DFT results

| compound | space group | case | theory | remark | result | observed |
|---|---|---|---|---|---|---|
| Au2In2SSe3 | C2, #5 | - | DFT (LDA) | - | calculated band gap 0.70 eV | - |
| PbCdSe2 | R-3m, #166 | - | DFT-PBEsol | - | volume 25.3 Å³/atom | - |
| aluminum phosphide | P-6m2, #187 | - | DFT (r2SCAN) | - | volume 16.6 Å³/atom | - |
| CrFeN2 | P-4m2, #115 | - | DFT-PBEsol | - | net magnetic moment 0.12 μB/atom | - |
| hcp Rh | P63/mmc | - | DFT-PBEsol | - | density of states within about 0.2 eV of the Fermi level 1.595 states/eV per atom | - |
| Ga2B3P5 | Imm2, #44 | - | MACE-MPA-0 (machine-learned potential) | - | volume 14.6 Å³/atom | - |
| GaB4N3As2 | Cm, #8 | - | r2SCAN+rVV10 | doubtful: it includes the strain energy of another functional's geometry | formation energy -0.28 eV/atom | - |
| YZnGaO4 | R3m, #160 | under biaxial strain of +0.8% in the (10-10) plane | DFT-PBEsol | - | mean electron effective mass 0.34 m_e | - |
| β-tin Si | I41/amd | - | WC | - | density of states within about 0.2 eV of the Fermi level 0.354 states/eV per atom; mean Fermi velocity 12.68 10⁵ m/s | - |
| InBAsSb | Pmm2, #25 | - | DFT-PBEsol | - | lowest optical phonon at the zone centre (negative if imaginary) 39.21 cm⁻¹ | - |
| Zr3TiN4 | P4/mmm, #123 | under biaxial strain of -0.75% in the (001) plane | LAK | - | density of states within about 0.2 eV of the Fermi level 0.369 states/eV per atom | - |
| matlockite-type BaFCl | P4/nmm, #129 | using the BaFBr cell parameters | optB88-vdW | without LO-TO splitting | highest zone-center phonon frequency 264 cm-1 | - |
| FeRhAl2 | Fm-3m, #225 | - | PET-OMat-S (machine-learned potential) | - | volume 12.6 Å³/atom | - |
| zinc oxide | - | -0.5% strain applied along the [0001] axis | PET-OMat-S (machine-learned potential) | - | volume 12.4 Å³/atom | unstrained ZnO (P63mc): volume 11.90 Å³/atom (293 K, diffraction) |
| wurtzite SiGe | P6_3mc, #186 | +2.4% strain applied along the [11-20] axis | GFN1-xTB (tight binding) | without LO-TO splitting | highest zone-center phonon frequency 329 cm-1 | Si0.5Ge0.5 (diamond-type random alloy, Fd-3m): highest zone-centre phonon 490 cm⁻¹ (film, 300 K, Raman scattering) |
| θ-Ga2Cu | - | - | PET-OMat-S (machine-learned potential) | - | bulk modulus 72 GPa | - |
| Ru2P | Pnma | +1% biaxial strain in the (001) plane | SevenNet-l3i5 (machine-learned potential) | - | volume 13.5 Å³/atom | unstrained Ru2P (Pnma): volume 13.09 Å³/atom (diffraction) |
| BiSbTe3 | R3m, #160 | - | PBE+D3(BJ) | - | lattice constant a 4.330 Å; lattice constant c 30.00 Å; density 7.298 g/cm³; mean distance to the nearest neighbour 3.063 Å; shortest distance from Te to its first shell of neighbours 3.012 Å; longest distance from Te to its first shell of neighbours 3.231 Å | - |
| BaCaTi2O6 | P4/mmm, #123 | under biaxial strain of +1.5% in the (001) plane | DFT-PBEsol | without LO-TO splitting | highest zone-center phonon frequency 786 cm-1 | - |
| palladium diphosphide | C2/c, #15 | - | rVV10 | - | calculated band gap 0.31 eV | band gap 0.65 eV |
| Hf2TiC3 | P2/m, #10 | under biaxial strain of -2.4% in the (001) plane | PET-OMat-S (machine-learned potential) | - | energy relative to the unstrained cell 21.73 meV/atom; mean in-plane stress, positive in tension -12.87 GPa | - |
| Ge7Si | Pmm2, #25 | (100) in-plane biaxial strain of +3%, no out-of-plane cell relaxation | DFT-PBEsol | - | lowest optical phonon at the zone centre (negative if imaginary) 73.47 cm⁻¹ | - |
| Mg4SSeTe2 | Pm | - | DFT-PBE | - | mean electron effective mass 0.21 m_e | - |
| Sn2PbSi5 | Cmm2, #35 | - | MACE-MPA-0 (machine-learned potential) | - | shear modulus (Hill average) 18.78 GPa; Young's modulus (Hill average) 50.67 GPa; Poisson's ratio (Hill average) 0.349; longitudinal speed of sound in a polycrystal 4.170 km/s; transverse speed of sound in a polycrystal 2.007 km/s; elastic Debye temperature 226.6 K | - |
| NbMoSe3S | P3m1, #156 | under biaxial strain of -3% in the (0001) plane | PBE+D3(BJ) | - | density of states at the Fermi level 0.509 states/eV per atom; energy relative to the unstrained cell 25.14 meV/atom; mean in-plane stress, positive in tension -7.029 GPa | - |
| AlB3N4 | Pmm2, #25 | P = 3 GPa | DFT (LDA) | - | volume 9.3 Å³/atom | - |
| Mn2HgTe3 | I-4m2, #119 | AFM, alternating (100) planes | DFT-PBEsol | - | largest spin moment on one atom 4.104 μB; energy relative to the ferromagnetic start -110.2 meV per Mn atom | - |
| Ge3Si | P3m1, #156 | - | DFT (LDA) | - | formation energy 0.02 eV/atom | - |
| In2GaP3 | I-4m2, #119 | - | MACE-MPA-0 (machine-learned potential) | - | volume 24.7 Å³/atom | - |
| BiScSeTe2 | - | 2D form, +4.8% uniaxial strain along the shortest lattice vector | HSEsol | - | ionization energy 5.96 eV | - |
| WMoS2Se2 | Pm, #6 | - | GFN1-xTB (tight binding) | doubtful | mean electron effective mass 0.85 m_e | - |
| Pb5C3Ge2 | P3m1, #156 | P = 0.5 GPa | DFT (LDA) | - | volume 21.3 Å³/atom | - |